How well do first-principles methods describe LaNiZn (P-62m)?

Lattice constant a
- calculated, PBEsol: 7.107 Å
- calculated, r2SCAN: 7.24 Å
- calculated, PBE: 7.285 Å
- expt.: 7.285 Å (single crystal, single-crystal diffraction)

Lattice constant c
- calculated, PBEsol: 3.897 Å
- calculated, PBE: 3.942 Å
- calculated, r2SCAN: 3.906 Å
- expt.: 3.938 Å (single crystal, single-crystal diffraction)